Simulation summary

TiGa7 [Fm-3m], +1% biaxial strain in the (001) plane, other dimensions held
functional: MS-B86bl
calculated band gap: 0.00 eV

RuAl2 [Fddd]
functional: TPSS
remark: doubtful: the gap is so narrow that the bands may be crossed or inverted
calculated band gap: 0.10 eV
measured: band gap 0.3 eV (polycrystal, 95% dense, Arrhenius fit of resistivity above 500 K)

triclinic Pb4Sb6S13 [#1], pressure: 0.5 GPa
functional: r2SCAN+rVV10
calculated band gap: 1.18 eV

TiCu2Al [P4/mmm]
functional: rMS-RPBEl
calculated band gap: 0.00 eV

NaCaIrH6 [I-4m2]
functional: HSEsol
calculated band gap: 4.66 eV

monoclinic Ga4Y5 [#12]
functional: HSE06
calculated band gap: 0.00 eV

monoclinic ZnMgSSe [#6], +1.6% biaxial strain parallel to (001)
functional: evGW0@r2SCAN
calculated band gap: 3.76 eV

hexagonal Mn3N [#182]
functional: r2SCAN
calculated band gap: 0.00 eV

orthorhombic MnLaGe [#59], up-down-up-down spin configuration
functional: HSE06
calculated band gap: 0.00 eV

rhombohedral Pb2Ru3VNb [#160]
functional: HSE06
calculated band gap: 0.75 eV

Ti2InSi [P4/mmm], on the lattice of Ti2InGa
functional: HSE12s
calculated band gap: 0.00 eV

monoclinic Sc3Ga2N5 [#12]
functional: LAK
calculated band gap: 1.74 eV